Calculated properties

orthorhombic perovskite scandium chromite by r2SCAN+U => computed VBM–CBM gap 2.9 eV
LiCaAs (lithium calcium arsenide) (Pnma, orthorhombic) by HSE06 => computed VBM–CBM gap 1.8 eV
Zr4N3 (C2/m) by r2SCAN => computed VBM–CBM gap 0.0 eV
Cu2CdSiTe2S2 (C2) by HSE06 => computed VBM–CBM gap 1.7 eV
RbNa<sub>2</sub>YI<sub>6</sub> (rubidium sodium yttrium iodide) (R3, rhombohedral) by HSE06 => computed VBM–CBM gap 4.5 eV
yttrium fluoride (Pm-3m, cubic) by HSE06 => computed VBM–CBM gap 9.3 eV
NaBeAs (sodium beryllium arsenide) (P6<sub>3</sub>/mmc, hexagonal) by r2SCAN+rVV10 => computed VBM–CBM gap 1.6 eV
Cs<sub>2</sub>VF<sub>5</sub> (cesium vanadium fluoride) (Pnma, orthorhombic) by r2SCANh => computed VBM–CBM gap 2.7 eV
phosphorus (C2/m, monoclinic) by GW (G0W0@r2SCAN) => computed VBM–CBM gap 4.3 eV [expt.: P (black phosphorus, orthorhombic, Cmce): band gap = 0.34 eV (direct, approximate)]
strontium zirconate (Pnma, orthorhombic) by HSE06 => computed VBM–CBM gap 5.3 eV
intermetallic Y<sub>2</sub>PtSn (Fm-3m, cubic) by r2SCAN+rVV10 => computed VBM–CBM gap 0.0 eV
Sc2Ni12P7 (P-6) by r2SCAN => computed VBM–CBM gap 0.0 eV
CuRb<sub>4</sub>Si<sub>2</sub>O<sub>7</sub> (P-1, triclinic) by r2SCAN+U => computed VBM–CBM gap 2.2 eV
Fe<sub>5</sub>Ga<sub>2</sub>Si (iron gallium silicide) (I4/mmm, tetragonal) by r2SCAN => computed VBM–CBM gap 0.0 eV
KSn<sub>3</sub>As<sub>3</sub> (potassium tin arsenide) (Pnma, orthorhombic) by r2SCAN+rVV10 => computed VBM–CBM gap 0.7 eV
Rb2CoPd2S4 (C2/m) by HSE06 => computed VBM–CBM gap 2.0 eV
Sr<sub>5</sub>Ca<sub>3</sub>Si<sub>4</sub> (strontium calcium silicide) (Pm, monoclinic) by HSE06 => computed VBM–CBM gap 0.8 eV
MgTe (F-43m) by r2SCAN => computed VBM–CBM gap 3.1 eV [expt.: band gap = 3.6 eV]
Al<sub>5</sub>C<sub>3</sub>N (P6<sub>3</sub>/mmc, hexagonal) by HSE06 => computed VBM–CBM gap 2.3 eV [expt.: Al5C3N (alloy, P63/mmc): band gap = 2.2 eV]
intermetallic CoNi<sub>4</sub> (I4/mmm, tetragonal) by r2SCAN => computed VBM–CBM gap 0.0 eV
intermetallic Sc<sub>6</sub>Ni<sub>2</sub>Rh (Immm, orthorhombic) by r2SCAN => computed VBM–CBM gap 0.0 eV
YAuS<sub>2</sub> (yttrium gold sulfide) (P6<sub>3</sub>/mmc, hexagonal) by HSE06 => computed VBM–CBM gap 2.7 eV
Ca2Mg5Si8O22F2 (C2/m) by HSE06 => computed VBM–CBM gap 7.1 eV
Ga2SiSe (I-42d) by an optimally tuned hybrid with spin-orbit coupling => computed VBM–CBM gap 1.7 eV